Simulation summary

- ReB₃ (R-3m), -1.5% biaxial strain in the (0001) plane: GGA-PBEsol atomic volume 8.9 Å³/atom
- Ti₂PbGeO₆ (Fm-3m), at 8 GPa: rMS-RPBEl (remark: doubtful) conduction-band effective mass 0.66 m0
- Co2V2O7 (C2/c): r²SCAN (remark: doubtful) conduction-band effective mass 2.99 m0
- Fe₄TaHf (P-3m1): GGA-PBEsol (remark: doubtful) atomic volume 12.9 Å³/atom
- Bi₂Ag₂CsRb₃ (Pm): PET-OMat-S (machine-learned potential) atomic volume 43.0 Å³/atom
- Ga₃AlAg₄Te₈ (C2): N12-SX calculated band-gap energy 1.30 eV
- TlK₂CsCl₄ (P2/m), +1.5% biaxial strain in the (010) plane: r²SCAN strong optical absorption onset E_onset at 10 μm⁻¹ 4.882 eV, reflectance at 589 nm 7.156 %, refractive index at a wavelength of 589 nm 1.730, imaginary part of the refractive index at 589 nm 0.000, refractive index at a wavelength of 193 nm 1.417, imaginary part of the refractive index at 193 nm 0.744
- Kr (P63/mmc), at 2 GPa: MS-B86bl calculated Eg (direct) 8.613 eV [experimental value: Kr (Fm-3m) at ambient pressure: band gap 11.6 eV (exciton series limit in absorption and reflection)]
- Co₇Rh (P-6m2), +2.4% biaxial strain in the (11-20) plane: r²SCAN magnetic moment per atom 1.71 μB per atom
- BiAlMg₂O₆ (R3), +1.6% biaxial strain in the (0001) plane, other dimensions held: HSE (remark: doubtful) directionally averaged hole effective mass (harmonic mean) 1.896 m0
- C₄H₅N₂O₃P (P2₁/c), at 1 GPa: AK13 (remark: doubtful) directionally averaged hole effective mass (harmonic mean) 4.475 m0
- CuZn₃O (Pm-3m): BEEF-vdW lowest optical phonon frequency at Γ (imaginary shown as negative) -142.6 1/cm